With DFT-HSE06, we obtain for Y2Ni2Al3Ga [Cm, no. 8] a B0 of 96 GPa.
With MACE-MPA-0 (machine-learned potential), we obtain for zinc tin antimonide (ZnSnSb2) [I-42d, no. 122] a B0 of 45 GPa. Measurements on it find a bulk modulus of 52.6 GPa (polycrystal, from pulse-echo speeds of sound extrapolated to zero porosity).
With DFT-PBEsol, we obtain for ordered Sr0.2Ca0.8S [C2/m, no. 12] a B0 of 59 GPa.
With DFT-PBEsol, we obtain for CuAgAl2STe3 [P1, no. 1] a B0 of 59 GPa.
With DFT-r2SCAN, we obtain for KNa2Au3AsP [R3m, no. 160] a B0 of 34 GPa.
With PET-OMat-S (machine-learned potential), we obtain for PtNiCu2 [I-4m2, no. 119] a B0 of 181 GPa.
With DFT-r2SCAN, we obtain for Hf4SiC2 [Cmcm] a B0 of 184 GPa.
With PET-OMAD-S (machine-learned potential), we obtain for CaPtAl4 [Cmcm, no. 63] a B0 of 78 GPa.
With DFT-r2SCAN, we obtain for SrPb3 [Pm-3m, no. 221] a B0 of 40 GPa.
With PET-MAD-S 1.6 (machine-learned potential), we obtain for CsNaPo [P4/nmm, no. 129] a B0 of 13 GPa.
With DFT (LDA), we obtain for Li4MgZnCd2As4 [I-42m, no. 121] a B0 of 60 GPa.
With PET-MAD-S 1.6+D3(BJ) (machine-learned potential), we obtain for Ba2CaAl2P4 [C2/m, no. 12] a B0 of 52 GPa.
With DFT-PBEsol, we obtain for AlGeO3 [P-31m] a B0 of 136 GPa.
With PET-OMat-S (machine-learned potential), we obtain for Au3Zn7Cu [Cm, no. 8] a B0 of 98 GPa.
With SevenNet-l3i5 (machine-learned potential), we obtain for SnNi2SeS2 [C2/m, no. 12] a B0 of 39 GPa.
With rigid-ion Morse (force field), we obtain for Ba2SrTi2O7 [Cmmm, no. 65] a B0 of 125 GPa.